Simulation summary

crystal  symmetry  case  theory  remark  result  expt.
cubic SrMoO₃  -  -  DFT (r2SCAN)  -  ratio of the two largest principal plasma energies (smaller/larger) 0.40; fraction of incident solar radiation absorbed by a flat surface 46 %; visible light transmission (VLT) at 10 nm film thickness 73 %; plasmonic FOM (−Re ε/Im ε) at 633 nm 1.22; reflectance R at λ = 633 nm 66 %; avg. imaginary dielectric constant from band-to-band transitions (800–2500 nm) 7.0  -
K₂AuGa  R3m  -  DFT (r2SCAN)  -  difference in %R between polarizations (λ = 633 nm) 14 points; avg. imaginary dielectric constant from band-to-band transitions (800–2500 nm) 5.7; average C_abs/V of a small sphere in water (λ = 700–1350 nm) 24.6 μm² per μm³; average C_abs/V of a small sphere in water (λ = 400–700 nm) 43.7 μm² per μm³  -
ThB₂O₅  C2/c  temperature: 300, mass of: Th, mass: 40.0  Boltzmann equation in r²SCAN, with Th's mass set to 40  -  average lattice thermal conductivity at 300 K (BTE, r2SCAN) with the atomic mass of one element changed 2.39 W/m-K; lattice thermal conductivity along the most conductive direction at 300 K (BTE, r2SCAN, atomic mass of one element changed) 2.97 W/m-K; minimum over directions of the lattice thermal conductivity κ_l at 300 K from r2SCAN Boltzmann transport with mass substitution on one element 1.96 W/m-K; κ_L,max/κ_L,min at 300 K (r²SCAN, BTE, mass of one element modified) 1.51; direction-averaged κ_L at 300 K without isotope scattering (r2SCAN phonon BTE, modified atomic mass for one element) 2.40 W/m-K; average phonon linewidth-to-frequency ratio at 300 K from the r2SCAN Boltzmann transport equation with the mass of one element modified 5.86 %  -
GaSiO₃  P1  -  DFT (r2SCAN)  -  V/N 14.9 Å³/atom  -
GdZnGa₃  Pm3̄m  -  r²SCAN+rVV10  the magnetic order is undecided  max. atomic moment 7.10 μB; μ_0M_s 0.29 T; absolute value of the spin polarization at E_F 1 %; E(lowest non-FM order) − E(FM) -17 meV per magnetic atom  -
Ti3Sn2O10  Cmm2  -  DFT (r2SCAN)  -  V/N 11.1 Å³/atom  -
Rb₂ZnCl₄  Pnma  -  DFT (r2SCAN)  -  E_f -1.94 eV atom⁻¹  -
Hf3CN2  Immm  -  the Boltzmann equation for a metal (on r²SCAN's electron-phonon coupling, with PBEsol's spin-orbit correction)  -  r2SCAN electron mean free path at 300 K, including any spin-orbit correction 7.8 nm; r2SCAN electron-phonon resistivity at 300 K, SOC-corrected where applicable 12.83 μΩ·cm; r2SCAN square-wire resistivity ρ (w = 8 nm, T = 300 K, any SOC correction included) 18.3 μΩ·cm; electron transport relaxation time τ_tr at 300 K (Drude model, r2SCAN, incl. any SOC correction) 7.5 fs; resistivity along the most resistive direction divided by that along the least resistive (r²SCAN, any spin-orbit correction included) 1.41; phonon-limited resistivity at 300 K along the most conductive direction (r2SCAN, with any spin-orbit correction) 11.33 μΩ·cm  -
PdSeO₄  C2/c  -  hybrid DFT (HSE06)  -  V/N 16.2 Å³/atom  -
Ti₂V₂C₃  C2/m  -  r²SCAN, from the optical spectrum  -  free-carrier plasma frequency ω_p 3.42 eV  -
wolframite-type ScNbO₄  P2/c  -  hybrid DFT (HSE06)  -  computed bandgap 5.20 eV  band gap = 4.8 eV (monoclinic wolframite-type, powder, UV-vis diffuse reflectance)
CsAsF₄  P2₁  -  DFT (r2SCAN)  -  density 3.76 g/cm³; formation energy ΔE_cp relative to the most competing phases -16 meV/atom; cohesion energy 3.76 eV atom⁻¹  -